formula	space group	case	functional	mean atomic volume [Å3/atom]	experiment
Cu1 Nb1	P63/mmc, No. 194	-	r²SCAN	16.3	-
C2 La2 Ni1	I4/mmm, No. 139	-	GGA-PBEsol	18.1	-
B4 MgSe	-	-2.4% (10-10) biaxial strain	WC	25.6	-
Ba1 Ca1 In1 Zn1	F-43m, No. 216	-	r2SCAN+rVV10	31.2	-
CuAu-ordered AgInSe2	-	-	r²SCAN	28.0	AgInSe2 (I-42d): volume = 27.00 Å³/atom (diffraction)
zinc-blende GaAs	-	+4.5% [001] uniaxial strain	GGA-PBEsol	23.1	unstrained GaAs (F-43m): volume = 22.59 Å³/atom (diffraction)
Ba2 Pd1 Sr3	Immm, No. 71	-0.8% (001) biaxial strain	PET-OMAD-S (machine-learned potential)	46.9	-
Pb1 Sn1 Te2	R3m, No. 160	-2.4% [1-100] uniaxial strain	r2SCAN+rVV10	33.9	-
Hf2 N1	Pnnm, No. 58	-	GGA-PBEsol	15.0	-
Cd2 Mg1 O3	P-3m1, No. 164	-	PET-OMAD-S (machine-learned potential)	11.8	-
Li1 Zn3	P63/mmc, No. 194	-	HSE12s	14.8	-
Pd1 Pt5	P4/mmm, No. 123	-	EAM (force field)	15.0	-